First-principles data

Formula & Symmetry & System & observed & Theory & V/N [A^3/atom] \\
\hline
cubic mercury(II) sulfate & F$\bar{4}$3m & - & HgSO4 (Pmn21): volume 12.65 Å³/atom (diffraction) & DFT (PBE) & 25.7 \\
monoclinic CoNiPt$_{2}$Si$_{4}$ & Pm & - & - & rev-vdW-DF2 & 13.6 \\
Ba3HfTi2O9 & Amm2 & -2.4% uniaxial strain along [001] & - & DFT (r2SCAN) & 13.4 \\
monoclinic CNb$_{2}$O$_{2}$Ta & Cm & +1% strain applied along the [010] axis & - & DFT (PBE) & 11.4 \\
monoclinic O$_{10}$Ta$_{3}$V & Pm & - & - & PET-MAD-S 1.6 (machine-learned potential) & 13.4 \\
monoclinic AgF$_{8}$V$_{2}$ & P2$_{1}$/c & - & - & PBE+U & 15.8 \\
anatase TiO2 & I41/amd & -2% uniaxial strain along [110] & unstrained TiO2 (I41/amd): volume 11.17 Å³/atom (diffraction) & GFN1-xTB (tight binding) & 10.1 \\
cubic zirconium(III) nitride & - & -0.75% isotropic strain within the (001) plane & unstrained ZrN (Fm-3m): volume 11.99 Å³/atom (diffraction) & AM05 & 11.6 \\
gray arsenic & - & -2.4% strain applied along the [1$\bar{1}$00] axis & unstrained As (R-3m): volume 21.30 Å³/atom (4 K, diffraction) & DFT (LDA) & 20.4 \\
Na2LiSbO4 & P-6m2 & - & - & DFT (PBE) & 13.5 \\
NaTl-type CdLi & Fd$\bar{3}$m & - & - & DFT (PBEsol) & 18.0 \\
tetragonal ordered Zr$_{0.2}$Ti$_{0.8}$N & I4/m & - & - & DFT (PBE) & 10.2 \\
rhombohedral ordered MgIn$_{0.5}$Al$_{1.5}$O$_{4}$ & R$\bar{3}$m & -3% isotropic strain within the (10$\bar{1}$0) plane & - & DFT (PBEsol) & 10.0 \\
trigonal strontium digermanide & - & - & volume 25.11 Å³/atom (diffraction) & PET-OMat-S (machine-learned potential) & 26.0 \\
Pt2GeSi & Pmc21 & +1.5% biaxial strain in the (001) plane & - & DFT (PBE) & 16.4 \\
tetragonal Al$_{2}$NiRu & P4/mmm & - & - & vdW-DF-cx & 12.7 \\